Task: estimate the HSE result for AlB2-type MgB₂ [P6/mmm] (+3% axial strain in the [11-20] direction).
Answer: atomic volume 9.7 Å³ per atom
Experiment gives unstrained MgB2 (P6/mmm) a volume of 9.68 Å³/atom (diffraction).

Task: estimate the spline MEAM (force field) result for Si [C2/m] (+3% (001) biaxial strain).
Answer: atomic volume 21.1 Å³ per atom
When unstrained Si (Fd-3m) is measured, the volume is 20.02 Å³/atom (diffraction).